pentafluorophenylsilver (Cmcm) by DD-r2SCANH → computed minimum vertical band gap 6.269 eV
Al2In2ScN5 (R3m), R3m site ordering, fraction of unlike pairs = 20% by HSE06 → computed E_gap 1.84 eV
Al5N3As2 (R3m) by PET-OMAD-S (machine-learned potential) → C11 121.2 GPa, C12 61.49 GPa, C13 48.07 GPa, C33 177.3 GPa, C44 -115.9 GPa
CuKCs4O2S (P4/mmm) by HSE06 → formation energy -1.03 eV/atom
ordered Mg0.25Zn0.75Se (C2/m) by HSE06 → volume per atom 19.6 A^3/atom
GaZn2Y (Cmcm) by PET-OMAD-S (machine-learned potential) → Voigt–Reuss–Hill shear modulus 51.53 GPa, E_VRH 127.0 GPa, Poisson's ratio (Voigt–Reuss–Hill average) 0.232, aggregate compressional wave velocity VP 4.661 km s⁻¹, S-wave velocity of the polycrystalline material 2.753 km s⁻¹, θD^el 348.6 K
Pt7Al3 (C2/m) by MS-B86bl → electronic DOS in a window of about ±0.2 eV centered on the Fermi energy 0.465 states/eV per atom
LaPt2Zn3 (P6/mmm) by PET-OMat-S (machine-learned potential) → Voigt–Reuss–Hill shear modulus 41.40 GPa, E_VRH 109.7 GPa, C11 150.7 GPa, C12 65.25 GPa, C13 80.40 GPa, C33 194.3 GPa
Ni4Ir (I4/mmm) by SevenNet-l3i5 (machine-learned potential) → volume per atom 11.8 A^3/atom
MnHgSSe (Cm) by r2SCAN → volume per atom 25.7 A^3/atom
ZnCd3Se3Te (Pm) by PBEsol → volume per atom 28.0 A^3/atom
copper aluminate (Fd-3m) by MACE-MPA-0 (machine-learned potential) → volume per atom 9.7 A^3/atom [measured: volume 9.33 Å³/atom (diffraction)]
GeH3BCl5PPb (P21/m), 1 GPa by DD-RSH-CAM → computed minimum vertical band gap 3.301 eV
SbInO3 (Pnma) by MS-PBEl → hole effective mass (harmonic mean over directions) 2.086 m_e, 50th-percentile optical transition energy 6.189 eV
SnGe4S2Te3 (I4mm) by PBEsol → computed E_gap 0.00 eV
Pb4Zn4Se7Te (P3m1) by PET-OMat-S (machine-learned potential) (remark: without LO-TO splitting) → highest phonon wavenumber at q = 0 (without LO–TO splitting) 197 cm⁻¹
tristrontium aluminate (I4/mmm) by LDA → electron effective mass m* 0.54 m_e
Zn2CuPdSr4 (P-6m2) by r2SCAN+D3(BJ) → frequency of the lowest Γ-point optical mode (negative values denote imaginary frequencies) 17.87 cm⁻¹
SnSc4Se3 (Cmmm), (010)-plane biaxial strain: -1.5% by r2SCAN → unit-cell parameter a 7.805 Å, b-axis lattice constant 11.22 Å, lattice parameter c 3.864 Å, ρ 5.254 g/cm³, average nearest-neighbor distance 2.734 Å, shortest Sc nearest-neighbour distance 2.699 Å
Sc2O3 (Pbca), +3.6% biaxial strain in the (100) plane, other dimensions held by HSE06 → computed E_gap 5.62 eV [measured: unstrained Sc2O3 (Ia-3): band gap 5.9 eV (single crystal)]
Al2LuYO6 (P-3m1), ε_[1-100] = +2%, uniaxial by TASK → hole effective mass (harmonic mean over directions) 1.380 m_e
Hf2TeSH2Br2 (Pm) by rev-vdW-DF2 → absorption edge at α = 10 μm⁻¹ 1.995 eV, optical reflectivity at a wavelength of 589 nm 33.24 %, index of refraction n for 589 nm light 3.582, extinction coefficient κ (λ = 589 nm) 0.682, index of refraction n for 193 nm light 2.054, extinction coefficient κ (λ = 193 nm) 2.077
AgLi2AsSeS3 (Cm), (100)-plane biaxial strain: +2.4% by HSE06 → computed E_gap 2.45 eV
NiTiSc (P-62m) by r2SCAN → unit-cell parameter a 6.308 Å, lattice parameter c 4.376 Å, ρ 5.005 g/cm³, average nearest-neighbor distance 2.466 Å
O2BrF (Cc), 2 GPa by HSE06+D3 → computed E_gap 4.26 eV
lithium thioantimonate (I4/mmm), 1.5 GPa by r2SCAN → volume per atom 17.1 A^3/atom
Zr8CuNiGa2 (P422) by HSE06 → formation energy -0.31 eV/atom
Sn3Sr2O8 (C2/m) by AM05 → volume per atom 15.3 A^3/atom
Al3GaSc3N7 (R3m), ε_[1-100] = +1%, uniaxial by PBEsol → volume per atom 9.8 A^3/atom
TiScO3 (Pmn21) by GW (G0W0 from r2SCAN) → computed minimum vertical band gap 0.827 eV
Cs2HgSe2 (C2/m) by AM05 → computed E_gap 1.73 eV [measured: Cs2HgSe2 (Pbam): optical gap 3.0 eV (at an unstated temperature, by diffuse reflectance, on a powder)]
Au3Cu5Co2Fe2 (Cm), (001)-plane biaxial strain: -0.5% by r2SCAN → volume per atom 13.2 A^3/atom